{"formula": "MgRhZr₂", "sg": "P4mm", "xc": "LAK", "remark": "doubtful: it includes the strain energy of another functional's geometry", "formation energy [eV per atom]": -0.41}
{"formula": "AuCuSb₄", "sg": "Fdd2", "xc": "AM05", "cell volume per atom [Å³ per atom]": 24.1}
{"formula": "ordered Zr₀.₇₅Ti₀.₂₅VGe", "sg": "I4mm", "xc": "DFT-PBEsol", "formation energy [eV per atom]": -0.70}
{"formula": "AlF₆Y", "sg": "Fm-3m", "case": "+1.5% biaxial strain in the (001) plane", "xc": "HISS", "calculated VBM–CBM gap [eV]": 10.53}
{"formula": "Br₂CaH₄O₂", "sg": "C2/m", "xc": "DFT-PBEsol", "electron band mass [m_e]": 0.42}
{"formula": "ordered Ba₀.₅Ca₀.₅Te", "sg": "R3m", "xc": "DFT (LDA)", "remark": "doubtful: it includes the strain energy of another functional's geometry", "formation energy [eV per atom]": -1.65}
{"formula": "Cs₂SnZn", "sg": "Cmcm", "xc": "HISS", "calculated VBM–CBM gap [eV]": 1.03}
{"formula": "silica (SiO₂)", "sg": "Ibam", "case": "-2.4% biaxial strain in the (010) plane", "xc": "DFT-HSE06", "calculated smallest direct gap [eV]": 7.812, "experiment": "unstrained SiO2 (P42/mnm): optical gap = 8.75 eV (single crystal, 290 K, optical absorption threshold)"}
{"formula": "VPbO2", "sg": "R-3m", "xc": "DFT-r2SCAN", "magnetic moment per atom [μ_B/atom]": 0.46}
{"formula": "AuIn₃Sc₄", "sg": "P4/mmm", "xc": "DFT-PBEsol", "near-Fermi-level density of states (DOS, window half-width ≈ 0.2 eV) [states/eV per atom]": 0.923}
{"formula": "NbNiSi", "sg": "Imma", "xc": "DFT-r2SCAN", "ρ(300 K) [μΩ-cm]": 25.8}
{"formula": "ordered AlP₀.₅As₀.₅", "sg": "P3m1", "case": "at 1 GPa", "xc": "DFT-HSE06", "calculated smallest direct gap [eV]": 2.805}